Formula & Symmetry & Case & measured & Method & Remark & Result \\
\hline
LuZrTi₂P₂ & I4mm, no. 107 & (001)-plane biaxial strain: -1.5% & - & MACE-MPA-0 (machine-learned potential) & - & strain-induced change in total energy 6.985 meV per atom; direction-averaged in-plane stress σ_ip (positive for tension) -4.423 GPa \\
CoNiGa₂ & P4/mmm, no. 123 & - & - & DFT (LDA) & - & net spin moment 0.13 Bohr magnetons per atom \\
CaHf₂Pt₂ & I4/mmm, no. 139 & - & - & DFT-HSE06 & - & DOS within ~0.2 eV of E_F 0.332 states/eV per atom; polycrystalline shear modulus in the Voigt-Reuss-Hill approximation 42.51 GPa; E_Hill 113.7 GPa; elastic modulus C11 190.9 GPa; elastic modulus C12 79.61 GPa; elastic modulus C13 91.05 GPa \\
NbAuAl & Cmcm, no. 63 & - & - & DFT-r2SCAN & - & calculated band-gap energy 0.00 eV \\
YIn3GaN5 & R3m & - & - & DFT-HSE06 & without LO-TO splitting & highest optical phonon frequency at Γ 683 cm⁻¹ \\
SrMgAu₂Si₂ & P3̄m1, no. 164 & - & - & DFT-r2SCAN & - & DOS within ~0.2 eV of E_F 0.350 states/eV per atom; directionally averaged bare plasma frequency 4.644 eV; intraband plasma energy for polarisation parallel to the basal plane 4.903 eV; intraband plasma frequency ω_p (E ∥ c) 4.076 eV; product of resistivity and electron mean free path, averaged over directions 16.76 10⁻¹⁶ Ω m²; resistivity–mean free path product in the basal plane 15.92 10⁻¹⁶ Ω m² \\
Pb₅Si₃ & Cm, no. 8 & - & - & DFT-r2SCAN & - & lowest optical phonon frequency at Γ (imaginary shown as negative) 16.90 cm⁻¹ \\
LuCu₄Au & F4̄3m, no. 216 & - & - & DFT-HSE06 & - & lowest optical phonon frequency at Γ (imaginary shown as negative) 85.53 cm⁻¹ \\
HfPS & P4/nmm, no. 129 & - & - & optB86b-vdW & - & lowest optical phonon frequency at Γ (imaginary shown as negative) 73.39 cm⁻¹ \\
Cu₂CdPbS₂Te₂ & Fmm2, no. 42 & 2 GPa & - & DFT-r2SCAN & - & cell volume per atom 25.5 Å³ per atom \\
4H-Au & P63/mmc & - & - & DFT-PBEsol & without LO-TO splitting & highest optical phonon frequency at Γ 151 cm⁻¹ \\
YMoGa & P4/nmm, no. 129 & - & - & DFT-r2SCAN & - & calculated band-gap energy 0.00 eV \\
TlCdSbCl₆ & P312, no. 149 & - & - & DFT-r2SCAN & - & unit-cell parameter a 6.891 Å; c-axis lattice parameter 6.954 Å; D_calc 3.781 g/cm^3; average distance from each atom to its closest neighbor 2.711 Å \\
CaNa2SiSTe3 & Cm & - & - & DFT-PBEsol & doubtful & ε_s 14.6 \\
Ra₂AuInO₄ & P4/mmm, no. 123 & (110) plane strained biaxially by +1.5%, remaining dimensions unchanged & - & DFT-HSE06 & - & calculated band-gap energy 2.52 eV \\
Ru₃Al₅ & P4mm, no. 99 & - & - & PET-OMat-S (machine-learned potential) & - & formation energy per atom -0.27 eV per atom \\
WRh₂Ni & I4/mmm, no. 139 & - & - & DFT-HSE06 & - & cell volume per atom 13.2 Å³ per atom \\
ordered AlP₀.₄As₀.₄Sb₀.₂ & I4̄m2, no. 119 & constrained to the Ga₅P₂As₂Sb lattice & - & DFT-PBEsol & - & calculated direct gap E_g,dir 0.855 eV \\
AlS & P6₃/mmc, no. 194 & 6 GPa & - & r2SCAN+D3(BJ) & - & calculated direct gap E_g,dir 2.522 eV \\
Ti₂VGeSi₅ & C2, no. 5 & - & - & DFT-r2SCAN & - & DOS within ~0.2 eV of E_F 0.325 states/eV per atom \\
ordered Sr₀.₅Ca₀.₅F₂ & I4₁/amd, no. 141 & - & - & r2SCAN+rVV10+SOC & - & formation energy per atom -4.27 eV per atom \\
Ba₃Lu₄O₉ & R32, no. 155 & (0001)-plane biaxial strain: +1% & - & SevenNet-0 (machine-learned potential) & - & strain-induced change in total energy 2.507 meV per atom; direction-averaged in-plane stress σ_ip (positive for tension) 2.439 GPa \\
LiMgBN₂ & I4̄m2, no. 119 & - & - & BLYP & - & calculated band-gap energy 2.62 eV \\
CsCl-type FeV & - & (001)-plane biaxial strain: -2% & unstrained FeV (Pm-3m): volume 12.32 Å³/atom (diffraction) & PET-OMat-S (machine-learned potential) & - & cell volume per atom 11.8 Å³ per atom \\
K2TlInCl8 & I-4 & - & - & PET-MAD-S 1.6 (machine-learned potential) & - & v_t (polycrystal) 1.333 km/s; Debye temperature from elastic constants 142.3 K \\
ZrPtSe3Te & P3m1 & - & - & HISS & doubtful & calculated band-gap energy 0.25 eV \\
La₃Te₂S & P3̄m1, no. 164 & 4 GPa & - & DFT-r2SCAN & - & change in cell volume -5.351 % \\
trigonal Se & - & - & volume 27.10 Å³/atom (diffraction) & r2SCAN+rVV10 & - & cell volume per atom 26.8 Å³ per atom \\
Ba₂Ca₂BiTe₂Br & I4/mmm, no. 139 & - & - & AM05 & - & cell volume per atom 37.8 Å³ per atom \\
Cd3ZnSeTe3 & R3m & - & - & PET-OMAD-S (machine-learned potential) & - & cell volume per atom 31.1 Å³ per atom \\
Sn₂SiSe₆ & R3̄, no. 148 & - & - & DFT (LDA) & - & calculated band-gap energy 0.33 eV \\
gamma TiAl & - & - & - & optB88-vdW & - & DOS within ~0.2 eV of E_F 0.904 states/eV per atom; average Fermi velocity 3.657 10⁵ m/s; directionally averaged bare plasma frequency 4.779 eV; intraband plasma energy for polarisation parallel to the basal plane 4.974 eV; intraband plasma frequency ω_p (E ∥ c) 4.362 eV; product of resistivity and electron mean free path, averaged over directions 9.058 10⁻¹⁶ Ω m² \\